Task: estimate the LDA result for cesium manganese triiodide in P6_3/mmc, No. 194 (+2% biaxial strain in the (0001) plane).
Answer: highest spin moment of any atom 4.699 Bohr magnetons
Experimentally, unstrained CsMnI3 (P63/mmc) has an ordered moment of 3.7 μB (powder, for Mn, neutron diffraction).

Q: What does PET-OMat-S (machine-learned potential) give for ZnPtP2 in R3m?
A: The heat of formation is -0.16 eV/atom.

Q: What does r2SCAN give for ordered In0.5Ga0.5P0.5As0.5 in P3m1, No. 156 (-2.4% biaxial strain in the (0001) plane)?
A: The E_strained − E_unstrained is 14.02 meV atom⁻¹ and the average of the two in-plane principal stresses (tension taken as positive) is -3.926 GPa.

Task: estimate the MACE-MPA-0 (machine-learned potential) result for lutetium scandium oxide in P3m1, No. 156.
Answer: elastic modulus C11 268.2 GPa, elastic modulus C12 147.4 GPa, elastic modulus C13 107.9 GPa, elastic modulus C33 189.9 GPa and elastic modulus C44 85.76 GPa

Q: What does r2SCAN give for AuCuSn2 intermetallic in P3m1, No. 156 (-2.4% biaxial strain in the (0001) plane) (remark: doubtful)?
A: The E_strained − E_unstrained is 13.82 meV atom⁻¹.

Q: What does PBE+D3(BJ) give for ordered ZrS0.5Se0.5Te in P3m1, No. 156 (remark: doubtful)?
A: The length of lattice vector c is 12.98 Å.

Task: estimate the SevenNet-l3i5 (machine-learned potential) result for CuFe5Se6 (copper iron selenide) in P-3m1, No. 164 (-1% uniaxial strain along [11-20]).
Answer: E_strained − E_unstrained 0.275 meV atom⁻¹ and uniaxial stress (tension positive) -0.569 GPa

Q: What does r2SCAN give for HfPt7Si8 (hafnium platinum silicide) in Pm, No. 6?
A: The heat of formation is -0.64 eV/atom.

Q: What does PBEsol give for Sr2SnZrO6 (strontium tin zirconium oxide) in Pmm2, No. 25?
A: The first-shell Sn bond distance (max.) is 2.069 Å.

Q: What does rev-vdW-DF2 give for ordered WSe0.25Te1.75 in P3m1, No. 156 (-3% uniaxial strain along [1-100])?
A: The average Poisson strain is 0.591 %.

Task: estimate the TPSS result for ZnNi2O4 (zinc nickel oxide) in Fd-3m, No. 227 (no spin) (remark: doubtful: it includes the strain energy of another functional's geometry).
Answer: ΔE relative to the ferromagnetic (FM) start 179.9 meV per Ni atom

Q: What does HSE06@PBE give for a sheet of MoSSe (+3% biaxial strain in its plane) (remark: doubtful)?
A: The ionization energy is 5.46 eV.